DFT results

* γ-Si3N4 [Fd-3m], +3% uniaxial strain along [111]: vdW-DF-C09 calculated bandgap energy 3.02 eV [experiment: unstrained Si3N4 (cubic spinel, Fd-3m): band gap 4.8 eV (powder, soft X-ray absorption and emission spectroscopy)]
* Sr2HgP2 [I4/mmm]: HSE calculated bandgap energy 0.96 eV
* ZrTe (zirconium monotelluride) [P4/nmm, #129], biaxially strained by +2.4% in the (001) plane: HISS calculated bandgap energy 0.00 eV
* wurtzite magnesium telluride, biaxially strained by +1.5% in the (0001) plane: DFT-LDA calculated bandgap energy 2.30 eV [experiment: unstrained MgTe (β, wurtzite, P63mc): band gap 3.49 eV (direct)]
* FeLiO3 [R-3, #148]: HSE calculated bandgap energy 2.82 eV
* BaScO2F [P4/mmm]: WC calculated bandgap energy 2.93 eV
* Ag2S2Te2TiZn [Fmm2, #42]: HSE calculated bandgap energy 0.64 eV
* 8H-zinc sulfide [P63mc, #186], biaxially strained by -2.4% in the (10-10) plane: TASK calculated bandgap energy 3.83 eV [experiment: unstrained ZnS (8H, P63mc): band gap 3.83 eV]
* scheelite-type lutetium orthovanadate [I41/a, #88], shear strain of +1.5% between the [100] and [001] directions: DD-RSH-CAM+SOC calculated bandgap energy 5.53 eV [experiment: unstrained LuVO4 (I41/amd): band gap 3.87 eV (luminescence excitation spectra)]
* ZnSiN2 (zinc silicon nitride) [I-42d, #122], biaxially strained by +1.2% in the (001) plane: DD-RSH-CAM calculated bandgap energy 5.28 eV
* CuIr2Ti [P4/mmm, #123]: GGA-PBEsol calculated bandgap energy 0.00 eV
* NiAs-type scandium monotelluride: v2-sregTM calculated bandgap energy 0.00 eV
* CoBr3 (cobalt(III) bromide) [C2/m, #12], constrained to the IrBr3 lattice: BEEF-vdW calculated bandgap energy 0.76 eV
* cubic perovskite strontium ferrate(IV), uniaxial strain ε = +3% along [001]: LDA+U calculated bandgap energy 0.00 eV [experiment: SrFeO3 (Pm-3m): band gap 0.0 eV (film, ellipsometry)]
* Rb2CuAgZn2Se4 [C2/m], -2.4% uniaxial strain along [100]: DD-r2SCANH calculated bandgap energy 3.29 eV
* Ge3PbTi8 [Imm2, #44], at 2.5 GPa: r2SCAN+SOC calculated bandgap energy 0.00 eV
* PbO (lead(II) oxide) [Imm2, #44], +1.6% (001) biaxial strain, out-of-plane dimension fixed: B1WC calculated bandgap energy 2.13 eV [experiment: unstrained PbO (P4/nmm): band gap 1.94 eV (300 K, optical absorption)]
* Cd2Ga2O5 [R3m, #160]: SCAN+rVV10 calculated bandgap energy 0.29 eV
* MoS5Se3W3 [P3m1, #156]: B3LYP calculated bandgap energy 1.48 eV
* rutile (titanium dioxide): HSE calculated bandgap energy 3.40 eV [experiment: band gap 3.05 eV (rutile, crystalline)]
* NaNbO4Rb2 [I-42m, #121]: DFT-LDA calculated bandgap energy 3.05 eV
* Ga2IrLuRu [I-4m2, #119]: PBEsol+SOC calculated bandgap energy 0.00 eV
* Al3N4Sc [Amm2, #38], at 2 GPa: HSE calculated bandgap energy 4.13 eV
* InNaSe2 [I-42d, #122]: DD-r2SCANH calculated bandgap energy 3.08 eV